Simulation summary

Crystal & Space group & Case & Theory & Remark & ω$_{max}$(Γ) [cm⁻¹] & experiment \\
\hline
cadmium gallium sulfide (CdGa$_2$S$_4$) & No. 227 & - & LDA & without LO-TO splitting & 401 & CdGa2S4 (I-4): highest zone-centre phonon = 363 cm⁻¹ (single crystal, room-temperature Raman) \\
SnSiO$_4$ & No. 65 & +0.5% equibiaxial strain in (010) & SevenNet-l3i5 (machine-learned potential) & without LO-TO splitting & 792 & - \\
platinum cobalt silicide (PtCoSi) & No. 194 & - & SevenNet-l3i5 (machine-learned potential) & without LO-TO splitting & 369 & - \\
HfSiTe & - & nanosheet & PBEsol & without LO-TO splitting & 319 & - \\
Cu$_2$SnSiO$_6$ & No. 146 & - & MACE-MPA-0 (machine-learned potential) & without LO-TO splitting & 634 & - \\
TaNbMo$_2$Co$_{12}$ intermetallic & No. 187 & - & PET-OMat-S (machine-learned potential) & without LO-TO splitting & 290 & - \\
trigonal Te & P3221 & +1.2% uniaxial strain along [0001] & r2SCAN+rVV10 & without LO-TO splitting & 135 & unstrained Te (trigonal, P3121): highest zone-centre phonon = 140 cm⁻¹ (300 K, Raman scattering) \\
PdPtNi$_2$ intermetallic & No. 10 & - & SevenNet-0 (machine-learned potential) & without LO-TO splitting & 242 & - \\
NaCl-type InTe & - & under 2 GPa pressure & LDA & without LO-TO splitting & 103 & - \\
tungsten oxide (WO$_2$) & - & nanosheet & PBEsol & without LO-TO splitting & 712 & - \\
NbTa intermetallic & No. 221 & - & MACE-MPA-0 (machine-learned potential) & without LO-TO splitting & 182 & - \\
GeSi$_3$ & No. 160 & +2.4% equibiaxial strain in (0001) & MACE-MPA-0 (machine-learned potential) & without LO-TO splitting & 389 & Si0.75Ge0.25 (diamond-type random alloy, Fd-3m): highest zone-centre phonon = 502 cm⁻¹ (film, 300 K, Raman scattering) \\
wurtzite MgO & No. 186 & using the ZnO cell parameters & PBEsol & without LO-TO splitting & 533 & unstrained MgO (rocksalt, Fm-3m): highest zone-centre phonon = 396 cm⁻¹ (single crystal, 300 K, infrared spectroscopic ellipsometry) \\
SiGe & Pmma & +1.2% biaxial strain in the (100) plane & Tersoff (force field) & without LO-TO splitting & 503 & Si0.5Ge0.5 (diamond-type random alloy, Fd-3m): highest zone-centre phonon = 490 cm⁻¹ (film, 300 K, Raman scattering) \\
indium gallium aluminum selenide (In$_2$GaAlSe$_6$) & No. 187 & - & SevenNet-l3i5 (machine-learned potential) & without LO-TO splitting & 332 & - \\
AgLiSb$_2$F$_{12}$ & No. 166 & - & PET-MAD-S 1.6+D3(BJ) (machine-learned potential) & without LO-TO splitting & 703 & - \\
CsCl-type ScRu & - & under uniaxial strain of -1.5% in the [110] direction & SevenNet-l3i5 (machine-learned potential) & without LO-TO splitting & 186 & - \\
Hf$_4$Zr$_2$CN$_5$ & No. 8 & - & MACE-MPA-0 (machine-learned potential) & without LO-TO splitting & 526 & - \\
CoAgSn8 & C222 & - & PBE & without LO-TO splitting & 184 & - \\
Ga3AsSb2 & I-4m2 & -2.4% uniaxial strain along [001] & MACE-MPA-0+D3(BJ) (machine-learned potential) & without LO-TO splitting & 236 & - \\
vanadium nickel silicide (VNiSi) & No. 216 & - & SevenNet-l3i5 (machine-learned potential) & without LO-TO splitting & 401 & - \\
15R-ZnS & - & under 3 GPa pressure & PBEsol & without LO-TO splitting & 353 & ZnS (F-43m) at ambient pressure: highest zone-centre phonon = 277.5 cm⁻¹ (16 K, Raman scattering) \\
potassium sodium hydride (KNaH$_2$) & No. 123 & - & BLYP+D3(BJ) & without LO-TO splitting & 915 & - \\
cubic SrHfO$_3$ & No. 221 & - & PBE & without LO-TO splitting & 579 & - \\
Ge$_{11}$Si & No. 8 & - & PET-OMAD-S (machine-learned potential) & without LO-TO splitting & 374 & - \\
Ge2HfZrO6 & P4/mmm & - & MACE-MPA-0 (machine-learned potential) & without LO-TO splitting & 795 & - \\
RuNiSi2 & P4/mmm & at 6 GPa & PBEsol & without LO-TO splitting & 469 & - \\
WC-type VC & - & -2% equibiaxial strain in (0001) & PBEsol & without LO-TO splitting & 590 & - \\
Mo2NbSc & P2/m & - & PBEsol & without LO-TO splitting & 286 & - \\
GeSi7 & Amm2 & +1% uniaxial strain along [001] & PBEsol & without LO-TO splitting & 498 & - \\
ZrO2 & P42/nmc & at 2.5 GPa & r2SCAN & without LO-TO splitting & 661 & ZrO2 (tetragonal, P42/nmc) at ambient pressure: highest zone-centre phonon = 648 cm⁻¹ (powder, Raman spectroscopy) \\
tin lead sulfide (SnPbS$_2$) & No. 129 & - & PET-OMAD-S (machine-learned potential) & without LO-TO splitting & 202 & - \\